scandium indium sulfide (ScIn3S6) (R32), R32 ordering, 50% unlike pairs; DFT (PBEsol); E − E(R3 ordering): 2.781 meV per atom
cobalt boride (CoB) (I41/amd); hybrid DFT (HSE06); elastic stiffness coefficient c33: 670.6 GPa; elastic stiffness coefficient c44: 165.4 GPa; Poisson's ratio ν_H in the Hill approximation: 0.278; isotropic aggregate V_P: 8.558 km/s; polycrystalline transverse sound velocity: 4.747 km/s; θ_D from elastic constants: 803.4 K; vs expt.: CoB (Pnma): Debye temperature = 696 K (calorimetric, low-temperature specific heat)
lanthanum manganese aluminum carbide (La2Mn2Al2C) (C2/m); MS0 (remark: doubtful: it includes the strain energy of another functional's geometry); ΔE_f: -0.21 eV atom⁻¹
Ba2BrSb (R-3m); hybrid DFT (HSE06); B_0: 21 GPa
nickel silicide (Ni2Si) (Fm-3m); GW (G₀W₀@PBEsol); mean density of states in a window of roughly ±0.2 eV centred on E_F: 0.704 states/eV per atom; mean carrier speed at the Fermi energy: 3.932 10⁵ m/s
cesium yttrium scandium selenide (Cs2YScSe4) (P-3m1), +3.6% biaxial strain parallel to (11-20), zero out-of-plane strain; DD-r2SCANH; computed band-gap energy: 2.90 eV
intermetallic Ni2Au3CuSn6 (P-31m), +1% biaxial strain parallel to (0001), zero out-of-plane strain; DFT (r2SCAN); computed band-gap energy: 0.00 eV
Br3Cs2I2Tl3 (C2/m); MVS; hole effective mass (harmonic mean over directions): 1.048 m_e
Ba2OS3Sn (Immm); WC (remark: doubtful); hole effective mass (harmonic mean over directions): 0.653 m_e
intermetallic Pt5Cu2Al7 (Cmmm); SOGGA; mean atomic volume: 13.8 A^3/atom
scandium yttrium nitride (Sc3YN2) (P63/mmc); DFT (r2SCAN); lattice constant a: 3.245 Å; unit cell dimension c: 22.26 Å; mass density: 4.120 g/cm³; avg. NN distance r_NN: 2.396 Å; minimum first-shell distance around N: 2.207 Å; maximum first-shell bond length around nitrogen: 2.300 Å
zinc aluminum tin oxide (ZnAl2SnO6) (R3), R3 ordering, 23% unlike pairs; hybrid DFT (HSE06); computed band-gap energy: 4.33 eV
MnFePtNi5 (P4/mmm); PET-OMat-S (machine-learned potential); B_0: 106 GPa
intermetallic Au2InSn (R3m); DFT-LDA (remark: doubtful: it includes the strain energy of another functional's geometry); structural energy difference relative to the Pmmn form: 106.9 meV per atom
calcium gallium phosphide (Ca5Ga2P4) (Cmce), P = 4 GPa; PET-OMat-S (machine-learned potential); mean atomic volume: 24.9 A^3/atom
Ag2SiTe3 (Imm2); DFT (PBEsol); ΔE_f: -0.01 eV atom⁻¹
intermetallic MoCr4In (F-43m); DFT (r2SCAN); mean density of states in a window of roughly ±0.2 eV centred on E_F: 0.591 states/eV per atom; polycrystalline shear modulus in the Voigt-Reuss-Hill approximation: 99.80 GPa; polycrystalline Young's modulus (Hill): 261.5 GPa; elastic stiffness coefficient c11: 346.7 GPa; elastic stiffness coefficient c12: 170.8 GPa; elastic stiffness coefficient c44: 108.6 GPa
AgGaO8SSe (Cm); AM05; computed band-gap energy: 1.81 eV
strontium platinum silver arsenide (Sr2Pt4AgAs3) (P-4m2); DFT (r2SCAN); ΔE_f: -0.75 eV atom⁻¹
CHBr3 (P63), P = 8 GPa; DFT-LDA; electron band mass: 0.67 m_e
F6SiSr (R-3); DFT (PBEsol) (remark: doubtful); hole effective mass (harmonic mean over directions): 6.102 m_e
intermetallic Ba2AgIn4Al3 (P-4m2); PET-OMat-S (machine-learned potential); elastic stiffness coefficient c44: 3.92 GPa; Poisson's ratio ν_H in the Hill approximation: 0.387
Ag2CdSe2SiTe2 (Fmm2); vdW-DF-cx (remark: doubtful: the gap is so narrow that the bands may be crossed or inverted); computed band-gap energy: 0.07 eV
Rh5Ge (C2/m), +3% biaxial strain in the (001) plane; DFT (PBEsol); mean density of states in a window of roughly ±0.2 eV centred on E_F: 1.248 states/eV per atom; E_strained − E_unstrained: 32.98 meV per atom; average in-plane stress (tensile positive): 12.09 GPa
C2I4O2Pt2 (C2/c), at 6 GPa; r2SCAN+rVV10; computed minimum direct band gap: 1.522 eV
Mo4ReS9Te (Cm), ε_biax = -1.6% in the (001) plane; rVV10; mean atomic volume: 19.1 A^3/atom
GeMg4Se4Te (I4/m); hybrid DFT (HSE06); computed band-gap energy: 1.18 eV
copper indium manganese selenide (CuIn4MnSe8) (R3m); SOGGA11; net magnetization: 0.28 Bohr magnetons per atom
As2In5N2P (Imm2); PET-MAD-S 1.6 (machine-learned potential) (remark: without LO-TO splitting); top zone-centre optical mode: 492 1/cm
BaPdS2 (Cmcm), -3% biaxial strain in the (001) plane, other dimensions held; optB88-vdW; E_strained − E_unstrained: 19.75 meV per atom; average in-plane stress (tensile positive): -4.364 GPa
Rb4Al5In (Imm2); DFT (r2SCAN); mean atomic volume: 33.2 A^3/atom
lead oxide (PbO) (Fm-3m); vdW-DF2 (remark: doubtful: the gap is so narrow that the bands may be crossed or inverted); computed minimum direct band gap: 0.040 eV; vs expt.: PbO (P4/nmm): smallest direct gap = 2.84 eV (300 K, optical absorption)